| compound | space group | system | functional | remark | result | experimental value |
|---|---|---|---|---|---|---|
| GaYBa₂Te₅ | Cmc2₁, #36 | -3.6% axial strain along [001] at fixed cross-section | LDA | doubtful | energy relative to the unstrained cell 6.984 meV/atom | - |
| tetragonal SnK₂Cl₆ | P4/mnc, #128 | under uniaxial strain of +3% in the [001] direction | GGA-PBE | - | mean electron mass 0.74 electron masses | - |
| GeSi₃ | C2/m, #12 | external pressure of 1 GPa | Tersoff (force field) | - | volume 20 Å³ per atom | - |
| Ru₂WNb₂Ta | P4mm, #99 | - | LDA | - | density of states within about 0.2 eV of the Fermi level 0.802 states/eV per atom | - |
| Al₂CS | R3m, #160 | under uniaxial strain of -1% in the [112̄0] direction | PET-OMAD-S (machine-learned potential) | - | energy relative to the unstrained cell 0.870 meV/atom; uniaxial stress, positive in tension -1.830 GPa | - |
| ZnCd₃MgTe₅ | Cm, #8 | - | GGA-PBEsol | - | lattice constant a 14.99 Å; lattice constant b 4.521 Å; lattice constant c 11.09 Å; density 5.397 g/cm³; mean distance to the nearest neighbour 2.733 Å; β of the conventional cell 119.4 ° | - |
| Nb₂CN | P4/mmm, #123 | (001) in-plane biaxial strain of -1% | r²SCAN | - | density of states within about 0.2 eV of the Fermi level 0.417 states/eV per atom; mean Fermi velocity 8.069 10⁵ m/s; energy relative to the unstrained cell 5.041 meV/atom; mean in-plane stress, positive in tension -7.572 GPa | - |
| Si | Ia3̄, #206 | - | GGA-PBEsol | without LO-TO splitting | top optical phonon 457 cm⁻¹ | Si (diamond, Fd-3m): highest zone-centre phonon 520.2 cm⁻¹ (single crystal, 298 K, Raman scattering) |
| W₆Ti | Fmmm, #69 | (001) in-plane biaxial strain of -1.2% | EAM (force field) | - | volume 16 Å³ per atom | - |
| GeSnSSe | Pmm2, #25 | - | PET-OMAD-S (machine-learned potential) | - | lowest optical phonon at the zone centre (negative if imaginary) -35.54 cm⁻¹ | - |
| Pb₄CsAs₃ | P4/mmm, #123 | - | PET-OMat-S (machine-learned potential) | - | volume 36 Å³ per atom | - |
| InGaP2 | P3m1 | -3% uniaxial strain along [1-100], other dimensions held | GFN1-xTB (tight binding) | - | energy relative to the unstrained cell 7.953 meV/atom; uniaxial stress, positive in tension -3.604 GPa | - |
| wurtzite GaN | P63mc | - | LDA | - | bulk modulus 199 GPa | bulk modulus 210 GPa (isotropic average of measured elastic constants) |
| phi-AgIn2 | I4/mcm | - | GGA-PBEsol | - | volume 22 Å³ per atom | volume 22.17 Å³/atom (diffraction) |
| Zn₃SeTe₂ | Imm2, #44 | - | GGA-PBEsol | - | volume 26 Å³ per atom | - |
| NbWAlC | P-6m2 | at 8 GPa | GGA-PBE | - | density of states within about 0.2 eV of the Fermi level 0.358 states/eV per atom | - |
| Ni₂FeCo | P4mm, #99 | under uniaxial strain of -1% in the [001] direction | GGA-PBE | - | density of states within about 0.2 eV of the Fermi level 1.004 states/eV per atom; mean Fermi velocity 2.841 10⁵ m/s; spin polarisation near the Fermi level -66.70 %; largest spin moment on one atom 2.605 μB; energy relative to the unstrained cell 0.685 meV/atom; uniaxial stress, positive in tension -1.715 GPa | - |
| Ba₂Sb | I4/mmm, #139 | shear strain of +3.6% between the [110] and [001] directions | PET-MAD-S 1.6 (machine-learned potential) | - | energy relative to the unstrained cell 2.577 meV/atom; shear stress 0.548 GPa | - |
| B2 AlRu | Pm3̄m, #221 | constrained to the RuGa lattice | rev-vdW-DF2 | - | bulk modulus 183 GPa | unstrained AlRu (Pm-3m): bulk modulus 208 GPa |
| Bi₂STe₂ | R3m, #160 | external pressure of 4.5 GPa | LDA | - | volume 28 Å³ per atom | Bi2STe2 (R-3m) at ambient pressure: volume 32.48 Å³/atom (diffraction) |
| YAl3N4 | Pm | - | rSCAN | doubtful: it includes the strain energy of another functional's geometry | energy of formation -1.5 eV per atom | - |
| VInCd₂O₆ | C2/m, #12 | - | GGA-PBEsol | - | elastic Debye temperature 449.6 K | - |
| Pt₆Ta₅Ti | P2/m, #10 | external pressure of 12 GPa | GGA-PBE | - | volume 16 Å³ per atom | - |
| rutile MgF₂ | - | external pressure of 5 GPa | HSE | - | computed smallest direct gap 9.826 eV | MgF2 (P42/mnm) at ambient pressure: optical gap 11.8 eV (single crystal) |